When rhombohedral LaAlO3 in R-3c is calculated with PBE+D3, the lattice constant a is 5.373 Å and the lattice constant c is 13.100 Å. Measurements on it find a = 3.792 Å (pseudocubic perovskite, single crystal, pseudocubic cell).
We ran PBEsol on half-Heusler yttrium platinum antimonide and found that its lattice constant a is 6.529 Å. In the lab, YPtSb (F-43m) shows a = 6.538 Å (polycrystal, powder X-ray diffraction at room temperature).